Simulation summary

- Sn3PbGe4Si4 (Cm), -0.5% uniaxial strain along [010]: PBEsol density of states within about 0.4 eV of the Fermi level 0.069 states/eV per atom, energy relative to the unstrained cell 0.218 meV/atom, uniaxial stress, positive in tension -0.481 GPa
- HfTa<sub>2</sub>NbN<sub>4</sub> (P-6m2, hexagonal), P-6m2 chemical order, 40% hetero-pairs: PBE density of states within about 0.4 eV of the Fermi level 0.236 states/eV per atom, energy relative to the P3m1 order with 20% unlike pairs -6.456 meV/atom
- Fe<sub>5</sub>B<sub>2</sub>P (I4/mcm, tetragonal), +4.5% (001) biaxial strain: LDA density of states within about 0.4 eV of the Fermi level 1.097 states/eV per atom, spin polarisation near the Fermi level -34.65 %, largest spin moment on one atom 1.659 μB [experiment: unstrained Fe5B2P (tetragonal, I4/mcm): ordered moment 1.73 μB (for Fe, magnetization)]
- 4Hb-TaSe<sub>2</sub> (P6<sub>3</sub>/mmc, hexagonal), -2.4% (0001) biaxial strain: PBE density of states within about 0.4 eV of the Fermi level 0.500 states/eV per atom
- SrSn2 (P4332): PBE+D3(BJ) density of states within about 0.4 eV of the Fermi level 0.267 states/eV per atom
- Co<sub>3</sub>GeSnS<sub>2</sub> (R-3m, rhombohedral), NSP calculation: PBEsol density of states within about 0.4 eV of the Fermi level 0.578 states/eV per atom, energy relative to the ferromagnetic start 1.07 meV per Co atom
- Ir<sub>3</sub>Co (Cmmm, orthorhombic), +0.75% (001) biaxial strain: PW91 density of states within about 0.4 eV of the Fermi level 1.184 states/eV per atom, largest spin moment on one atom 1.387 μB
- WTiV<sub>2</sub>O<sub>8</sub> (Pm, monoclinic), sheared by +5.4% between the [010] and [001] axes: r2SCAN density of states within about 0.4 eV of the Fermi level 0.298 states/eV per atom, spin polarisation near the Fermi level 80.03 %, largest spin moment on one atom 1.637 μB
- TaAl<sub>5</sub> (P-3m1, trigonal): WC density of states within about 0.4 eV of the Fermi level 0.465 states/eV per atom
- HfNbO4 (I4_1/amd): RPBE (remark: doubtful) density of states within about 0.4 eV of the Fermi level 0.622 states/eV per atom
- CuAl2-type CrSb2 (I4/mcm), no spin: rSCAN density of states within about 0.4 eV of the Fermi level 0.992 states/eV per atom
- ZnNi<sub>2</sub>O<sub>4</sub> spinel, FM spin arrangement: PBE density of states within about 0.4 eV of the Fermi level 0.514 states/eV per atom, spin polarisation near the Fermi level 90.41 %, largest spin moment on one atom 0.795 μB
- Mo3ReS8 (Imm2), -1% isotropic strain within the (001) plane: PBE+D3(BJ) density of states within about 0.4 eV of the Fermi level 0.235 states/eV per atom, energy relative to the unstrained cell 1.727 meV/atom, mean in-plane stress, positive in tension -1.498 GPa
- Hf5Nb3N8 (P2/m), -1% uniaxial strain along [100]: PBE density of states within about 0.4 eV of the Fermi level 0.323 states/eV per atom, energy relative to the unstrained cell 1.223 meV/atom, uniaxial stress, positive in tension -3.325 GPa
- Ge<sub>3</sub>Si<sub>3</sub>C<sub>2</sub> (Pmm2, orthorhombic), +3.6% (001) biaxial strain: PBE+D3(BJ) density of states within about 0.4 eV of the Fermi level 0.113 states/eV per atom
- NbMo<sub>2</sub>WSe<sub>8</sub> (Pmm2, orthorhombic), +1.5% (010) biaxial strain: r²SCAN+D3(BJ) density of states within about 0.4 eV of the Fermi level 0.304 states/eV per atom, energy relative to the unstrained cell 6.354 meV/atom, mean in-plane stress, positive in tension 3.131 GPa